We ran DFT (r2SCAN) on Sc2VCo3 (R-3m) and found that its density is 6.40 g/cm³, its energy above competing phases is 43 meV/atom, its cohesive energy is 4.70 eV/atom and its states at Fermi level is 0.67 per eV per atom.
When NiSr2 (C2/m) is calculated with DFT (r2SCAN), the volume is 38 Å³ per atom.
When Ti2Ta2C3 (R-3m) (spin-orbit: if heavy) is calculated with the Boltzmann equation for a metal (on r2SCAN's electron-phonon coupling, with PBEsol's spin-orbit correction), the phonon-limited resistivity at 300 K is 18.74 μΩ cm, the phonon-limited resistivity at 300 K along the best direction in r2SCAN, with any correction for spin-orbit coupling is 18.05 μΩ cm, the ratio of the highest to the lowest resistivity by direction in r2SCAN, with any correction for spin-orbit coupling is 1.12, the mean free path of electrons at 300 K in r2SCAN, with any correction for spin-orbit coupling is 12.7 nm, the Drude lifetime of the electrons at 300 K in r2SCAN, with any correction for spin-orbit coupling is 20.7 fs and the resistivity at 300 K of a square wire 8 nm wide in r2SCAN, with any correction for spin-orbit coupling is 44.0 μΩ cm.
We ran Boltzmann equation in r2SCAN, with Se's mass set to 32.1 on CuGaMg2Se4 (I-42m) (temperature: 300, mass of: Se, mass: 32.1) and found that its share of the lattice thermal conductivity that is tunnelling between modes at 300 K by the Boltzmann equation in r2SCAN, with one element's mass changed is 2.86 %, its share of the heat-carrying phonons' scattering that is by four-phonon collisions at 300 K by the Boltzmann equation in r2SCAN, with one element's mass changed is 16.0 %, its free path beyond which half of the heat is carried at 300 K by the Boltzmann equation in r2SCAN, with one element's mass changed is 114.6 nm, its lattice thermal conductivity along a at 300 K by the Boltzmann equation in r2SCAN, with one element's mass changed is 5.73 W/(m K), its lattice thermal conductivity along b at 300 K by the Boltzmann equation in r2SCAN, with one element's mass changed is 5.73 W/(m K) and its lattice thermal conductivity along c at 300 K by the Boltzmann equation in r2SCAN, with one element's mass changed is 5.08 W/(m K).
We ran r2SCAN, from the Fermi surface on SbSn5Te4 (I4/mmm) and found that its mean plasma frequency is 3.06 eV.
When a (100)-oriented arsenopyrite-type P2Rh surface is calculated with DFT (r2SCAN), the surface energy is 1.2 J/m².
We ran DFT (r2SCAN) on a (20-1)-oriented OTi5 surface (C2/c) and found that its surface energy is 2.3 J/m².
We ran Boltzmann equation in r2SCAN+U on Ba4CaMn2MoO12 (R3m) (remark: without scattering by spins) and found that its ratio of the lattice thermal conductivity in r2SCAN+U at 300 K in the best direction to that in the worst is 1.02, its lattice thermal conductivity in r2SCAN+U at 300 K in the worst direction is 1.20 W/(m K) and its mean lattice thermal conductivity at 300 K by the Boltzmann equation in r2SCAN+U is 1.21 W/(m K).
When a (11-21)-oriented Au5Ca4Ge3 surface (P-6m2) is calculated with DFT (r2SCAN), the surface energy is 0.8 J/m².
We ran DFT (r2SCAN) on FeSi2V (P2_1) and found that its shear modulus is 92 GPa and its Young's modulus is 233 GPa.
When CaCu2O4 (I4_1/a) is calculated with hybrid DFT (HSE06), the lattice thermal conductivity along a at 300 K by the Boltzmann equation in HSE06 is 12.80 W/(m K), the lattice thermal conductivity along b at 300 K by the Boltzmann equation in HSE06 is 12.80 W/(m K), the lattice thermal conductivity along c at 300 K by the Boltzmann equation in HSE06 is 18.65 W/(m K), the free path beyond which half of the heat is carried at 300 K by the Boltzmann equation in HSE06 is 54.1 nm, the mean lattice thermal conductivity with one isotope of each element at 300 K by the Boltzmann equation in HSE06 is 14.92 W/(m K) and the share of the heat-carrying phonons' scattering that is by four-phonon collisions at 300 K by the Boltzmann equation in HSE06 is 4.0 %.
We ran hybrid DFT (HSE06) on CuGa3P2Se2 (Cmm2) and found that its volume is 21 Å³ per atom.
We ran hybrid DFT (HSE06) on IrSbSe4 (C2/m) and found that its calculated least direct gap is 1.12 eV.
Experimentally, Pd16S7 (I-43m) has a volume of 15.48 Å³/atom (diffraction). When Pd16S7 (I-43m) is calculated with DFT (r2SCAN), the volume is 16 Å³ per atom.
We ran r2SCANh on MgTe2O5 (Pbcn) and found that its net magnetic moment is 0.0 μB per atom.
We ran DFT (r2SCAN) on CaLa4N4 (I4/m) and found that its root-mean-square Fermi velocity is 4.35 10⁵ m/s, its plasma frequency along a is 2.25 eV, its plasma frequency along b is 2.25 eV and its plasma frequency along c is 3.01 eV.
We ran DFT (r2SCAN) on B3 BeS and found that its shear modulus is 70 GPa and its Young's modulus is 169 GPa.
We ran Eliashberg theory (on r2SCAN's linear response, with PBEsol's spin-orbit correction) on Ta5W4 (I4/mmm) and found that its Sommerfeld coefficient γ in r2SCAN, with any correction for spin-orbit coupling is 22.28 mJ/(mol K²), its superconducting temperature by anisotropic Eliashberg theory in r2SCAN, with any correction for spin-orbit coupling is 0.4 K, its electron-phonon coupling λ is 0.41, its superconducting temperature by isotropic Eliashberg theory is 0.3 K, its London penetration depth without defects in r2SCAN, with any correction for spin-orbit coupling is 41 nm and its coherence length without defects in r2SCAN, with any correction for spin-orbit coupling is 1643 nm.
When La4PtSe3 (Cmmm) is calculated with r2SCAN+rVV10, the bulk modulus is 71 GPa.
We ran DFT (r2SCAN) on PdPt8Tc2 (C2/m) and found that its formation energy is -0.1 eV per atom.
We ran DFT (r2SCAN) on Y5Ir4Ge10 (P4/mbm) and found that its rise of the highest Raman-active line for 1% of linear compression is 18.7 cm⁻¹.
We ran r2SCAN+rVV10 on a (10-1)-oriented Er3S6Sc surface (P2_1/m) and found that its surface energy is 1.0 J/m².
We ran r2SCAN+rVV10 on CrS3Si (R-3) and found that its formation energy is -0.9 eV per atom.
When ScZr4N5 (I4/m) is calculated with DFT (PBEsol), the resistivity at 300 K of a square wire 8 nm wide is 16.9 μΩ cm.